Crystal, Space group, Case, Theory, Remark, Result, expt.
Sr₂NbZrO₆, "P4/mmm, tetragonal", -, DFT-PBE, -, density of electronic states g(E) within roughly 0.2 eV on either side of the Fermi level 0.216 states/eV per atom, -
Ag₃CuIn₂Sn₂, "Pm, monoclinic", -, PET-OMat-S (machine-learned potential), without LO-TO splitting, highest phonon wavenumber at q = 0 (without LO–TO splitting) 150 1/cm, -
SiO2, P41212, at 4 GPa, PET-OMat-S (machine-learned potential), -, volume per atom 12.6 Å^3/atom, "SiO2 (P41212) at ambient pressure: volume 14.11 Å³/atom (10 K, diffraction)"
ZnAl2O4 spinel, Fd-3m, -, HSE06@PBE, -, calculated minimum direct energy gap 5.685 eV, -
δ-NbN, -, -, DFT (r2SCAN), -, volume per atom 11.0 Å^3/atom, volume 10.57 Å³/atom (diffraction)
Ru₂Co₃Ni₃, "P4̄m2, tetragonal", -, SevenNet-l3i5 (machine-learned potential), -, lowest optical phonon frequency at Γ (imaginary shown as negative) 126.1 1/cm, -
MgZn₃O₄, "P3m1, trigonal", -, DFT (r2SCAN), -, calculated minimum direct energy gap 1.539 eV, "Mg0.25Zn0.75O (alloy, wurtzite, P63mc): band gap 3.8 eV (film, 300 K, optical absorption)"
Tb3Ni7B2, P63/mmc, -, DFT-PBE, -, ΔH_f -0.50 eV atom⁻¹, -
YInAl₂O₆, "R32, rhombohedral", keeping the LaYAl₂O₆ lattice, HSE06@PBE, -, calculated VBM–CBM gap 3.52 eV, -
Zn₃SeTe₂, "Cmc2₁, orthorhombic", "(001) biaxial strain, ε = +3%", Stillinger-Weber (force field), -, elastic strain energy 16.72 meV per atom; mean in-plane normal stress in the tension-positive convention 3.269 GPa, -
Fe₃Co₂Mn, "P4/mmm, tetragonal", "(001) biaxial strain, ε = -2%", DFT-PBE, -, volume per atom 11.2 Å^3/atom, -
Ga₄PAs₂Sb, "Amm2, orthorhombic", -, DFT-PBEsol, -, cell length a 4.047 Å; unit-cell parameter b 8.110 Å; unit-cell edge length c 11.45 Å; volumetric mass density 5.139 g/cm³; mean distance to the closest neighbouring atom 2.430 Å, -